We ran optB88-vdW on argyrodite-type Ag7AsS6 and found that its E_form is -0.10 eV atom⁻¹. In experiments on it, the formation enthalpy is -201.9 kJ/mol (powder, 298 K, EMF with solid electrolyte). We ran DFT-PBEsol on yttrium iron garnet (YIG) and found that its E_form is -2.22 eV atom⁻¹. As measured, Y3Fe5O12 (Ia-3d) has a formation enthalpy of -4980 kJ/mol (cubic garnet, powder, 298 K, oxide melt drop solution calorimetry).